Simulation summary

AlGa2Sb3 (11-20) (space group P3m1, trigonal), 8.8 Å thick film by DFT (r2SCAN) → EA 3.95 eV
lonsdaleite Ge (11-20), d_slab = 6.0 Å, hydrogen termination by DFT (LDA) → EA 3.28 eV
RbLaO2 (space group R-3m), (11-20) surface, 3.8 Å film by DFT (PBE) → EA 1.20 eV
GaInPAs (11-20) (space group R3m, rhombohedral), 6.1 Å thick film by PW91 → EA 4.50 eV
MgCdS2 (space group R-3m), (11-20) surface, 7.6 Å film by DFT (PBE) → EA 4.35 eV
PbBr2 (space group R-3m, rhombohedral), two-dimensional crystal, layer number N = 1 by DFT (PBE) → EA 4.40 eV
BP, (110) thin film, thickness t ≈ 8 Å by HSE06@PBE → EA 4.79 eV
tetragonal HfSrO3 (100) (space group I4/mcm, tetragonal), 8.6 Å thick film by HSE06@PBE → EA 1.93 eV
ZrHfO4 (010) (space group Pc, monoclinic), 5.0 Å thick film by DFT (PBEsol) → EA 3.84 eV
BiSb3Te6 (space group Pm, monoclinic), two-dimensional crystal, N = 2 layers by DFT (LDA) → EA 4.64 eV
B1 PbTe (001), 12.9 Å thick film by DFT (PBEsol) → EA 3.61 eV [expt.: PbTe (Fm-3m): electron affinity = 4.6 eV (photoemission)]
GaAl2Se2S, two-dimensional crystal by DFT (LDA) → EA 3.89 eV
W2Se3S (space group Cm, monoclinic), two-dimensional crystal, layer number N = 1 by rev-vdW-DF2 → EA 3.80 eV
zinc-blende SiGe (110) (space group F-43m, cubic), d_slab = 15.9 Å, hydrogen termination by WC → EA 3.51 eV
GaInSe2 (space group C2/m, monoclinic), two-dimensional crystal, N = 2 layers by HSE06@PBE → EA 3.94 eV
SnBiSbTe4, sheet by DFT (r2SCAN) → EA 4.13 eV
AlN (space group F-43m), (110) surface, 4.7 Å film by DFT (r2SCAN) → EA 3.24 eV [expt.: AlN (P63mc): electron affinity = 1.9 eV]
Mg2Sb2Se3S3, sheet by PBE0@PBE (remark: doubtful) → EA 4.29 eV
PtO2 (space group P6_3mc, hexagonal), two-dimensional crystal, N = 2 layers by HSE06@PBE → EA 5.08 eV
TiZrO4 (100) (space group Pmn2_1, orthorhombic), 3.9 Å thick film by DFT (PBEsol) → EA 3.37 eV
Mg3P2 (space group P-3m1), (11-20) surface, 10.3 Å film by DFT (PBEsol) → EA 3.58 eV
GaSc2N3, (10-10) thin film, slab thickness ca. 8 Å, Miller indices {211} in the underlying cubic lattice, Al substitution at the outermost Sc positions by DFT (PBEsol) → EA 4.65 eV
WTiO5 (100) (space group Pmn2_1, orthorhombic), 9.4 Å thick film by DFT (r2SCAN) → EA 5.33 eV
Al2CO (space group P-6m2), (11-20) surface, 8.6 Å film by HSE06@PBE → EA 2.44 eV